First-principles data

[PBEsol] FeGa (Pm-3m): volume = 11.6 Å³ per atom [measured: FeGa (R-3m): volume = 13.33 Å³/atom (diffraction)]
[BLYP] Cd3HgZn2Te6 (P3m1, No. 156), pressurized to 6 GPa: hole mass (harmonic mean over directions) = 0.199 m_e
[PET-OMat-S (machine-learned potential)] Ag3Cu2NiSn2 (Pmm2, No. 25), biaxially strained by -1.5% in the (010) plane: volume = 16.6 Å³ per atom
[PBEsol] GeSi2N4 (P21/m, No. 11), biaxially strained by -1.5% in the (001) plane: calculated band gap = 3.77 eV
[MACE-MPA-0+D3(BJ) (machine-learned potential)] Al4AsP3 (P-43m): bulk modulus = 100 GPa
[PBE] CrV3O6 (R3, No. 146): net magnetic moment = 0.14 μB per atom
[PW91] CaZn3O4 (Pmm2) (remark: doubtful: it includes the strain energy of another functional's geometry): formation energy = -1.78 eV per atom
[PBE] MoRuN (I-4m2, No. 119): volume = 11.9 Å³ per atom
[MACE-MPA-0 (machine-learned potential)] CdHg5Te6 (C2, No. 5): formation energy = -0.17 eV per atom
[r2SCAN] PtSi (Pm-3m, No. 221), pressurized to 12 GPa: density of states within about 0.2 eV of the Fermi level = 0.270 states/eV per atom, mean Fermi velocity = 11.47 10⁵ m/s, enthalpy relative to the Pnma structure = 501.1 meV/atom
[LDA] TiTaGe2Si2 (F222, No. 22), +1.6% biaxial strain in (001), no Poisson relaxation: density of states within about 0.2 eV of the Fermi level = 0.300 states/eV per atom, energy relative to the unstrained cell = 8.155 meV/atom, mean in-plane stress, positive in tension = 5.367 GPa
[PBEsol] Si4C3Ge (P63mc, No. 186), uniaxially strained by -1.5% along [0001]: lattice constant a = 6.574 Å, lattice constant c = 5.308 Å, density = 3.695 g/cm³, mean distance to the nearest neighbour = 1.962 Å, shortest distance from Si to its first shell of neighbours = 1.908 Å, longest distance from Si to its first shell of neighbours = 2.008 Å
[LDA] Hg2Zn2S3Se (P3m1): lowest optical phonon at the zone centre (negative if imaginary) = 19.92 cm⁻¹
[SevenNet-0 (machine-learned potential)] LaBiGa2O6 (P-3m1, No. 164): shear modulus (Hill average) = 39.50 GPa, Young's modulus (Hill average) = 108.5 GPa, elastic constant C11 = 164.8 GPa, elastic constant C12 = 122.7 GPa, elastic constant C13 = 131.0 GPa, elastic constant C33 = 207.2 GPa
[PBEsol] Ti2Si3C5 (P3m1, No. 156), pressurized to 5 GPa (remark: doubtful): mean electronic relative permittivity = 11.78, long-wavelength refractive index (mean over directions) = 3.432
[PBEsol] ZrTi3O8 (Cm), at 5 GPa (remark: doubtful): mean electron effective mass = 2.06 electron masses
[PBE] ordered Sc0.25In0.25Al0.5N (Pm, No. 6): density = 4.396 g/cm³, mean distance to the nearest neighbour = 1.957 Å, lattice constant a = 5.199 Å, lattice constant b = 3.314 Å, lattice constant c = 5.914 Å, β of the conventional cell = 90.15 °
[SevenNet-l3i5 (machine-learned potential)] LaScY2O6 (P3m1, No. 156): volume = 13.9 Å³ per atom
[rVV10] SnF2Br2 (Cmmm), +1.2% biaxial strain in the (010) plane: volume = 28.8 Å³ per atom
[PBE] ordered YSc1.5In0.5N3 (C2/m, No. 12): formation energy = -1.41 eV per atom
[r2SCAN+D4] InB3Sb4 (P-43m) (remark: without LO-TO splitting): highest zone-center phonon frequency = 523 cm⁻¹
[rev-vdW-DF2] ScGe2SbTe5 (P3m1), +1% uniaxial strain along [11-20]: volume = 29.3 Å³ per atom
[PBE+D3(BJ)] Au4InSn (R3, No. 146) (remark: doubtful: it includes the strain energy of another functional's geometry): formation energy = -0.09 eV per atom
[PET-OMAD-S (machine-learned potential)] ordered In0.5Sc0.5N (Pna21, No. 33), uniaxially strained by +1.2% along [100]: volume = 14.8 Å³ per atom
[PBE] TiPtZn2 (Fm-3m, No. 225) (remark: without LO-TO splitting): highest zone-center phonon frequency = 246 cm⁻¹
[PBE] Lu2ScMg9 (P-3m1, No. 164): density of states within about 0.4 eV of the Fermi level = 0.797 states/eV per atom
[PBEsol] ZrN (P63/mmc): volume = 12.3 Å³ per atom [measured: ZrN (Fm-3m): volume = 11.99 Å³/atom (diffraction)]
[PBEsol] ordered Hf0.25Zr0.75O2 (C2/m, No. 12), pressurized to 16 GPa: volume = 10.3 Å³ per atom
[PET-OMat-S (machine-learned potential)] ZrNi6Ge3Si3 (P-6m2, No. 187): formation energy = -0.43 eV per atom
[r2SCAN+rVV10] PbZnSe2 (P3m1, No. 156): calculated smallest direct gap = 1.639 eV
[HSE06@PBE] β-K2CO3, +1.5% strain along [010], no Poisson relaxation: calculated smallest direct gap = 5.822 eV
[PBE] ZrTi2N3 (I4/mmm): formation energy = -1.76 eV per atom